Simulation summary

When unstrained HfB2 (P6/mmm) is measured, the volume is 9.90 Å³/atom (diffraction). When AlB2-type HfB2 (P6/mmm) (-1.6% uniaxial strain along [0001]) is calculated with r2SCAN, the cell volume per atom is 10 Å^3/atom.